- CdHgTe2 (P-4m2): GGA-PBEsol (remark: without LO-TO splitting) highest Γ-point phonon frequency 147 cm-1
- Sb2Si (Pa-3): PET-OMAD-S (machine-learned potential) (remark: without LO-TO splitting) highest Γ-point phonon frequency 251 cm-1
- double perovskite Ba2MoO6Zn: r2SCAN meta-GGA lowest Γ-point phonon frequency excluding acoustic modes (imaginary reported as negative) 119.8 cm-1
- galena (lead sulfide) (Fm-3m): GGA-PBEsol largest normal-mode wavenumber at the simulation cell's Brillouin-zone center 232.9 cm-1
- Cs2NaCoF6 (Fm-3m), -1% uniaxial strain along [111]: GGA-PBE (remark: doubtful: the average over energy may be far from the value at the Fermi level itself, and can even change the other way) DOS within ~0.2 eV of EF 0.757 states/eV per atom
- Janus SnSSe (P3m1), +1.6% biaxial strain in the (0001) plane, other dimensions held: HSE06@PBE calculated band gap 1.41 eV; vs experimental value: SnSSe (alloy, P-3m1): band gap = 1.59 eV (nanostructure, diffuse reflectance)
- HfSnO4 (Cmmm), +0.5% uniaxial strain along [001]: GGA-PBE lowest Γ-point phonon frequency excluding acoustic modes (imaginary reported as negative) 116.3 cm-1
- YScGaN3 (P3m1), +2% uniaxial strain along [11-20]: GGA-PBE calculated smallest direct gap 1.790 eV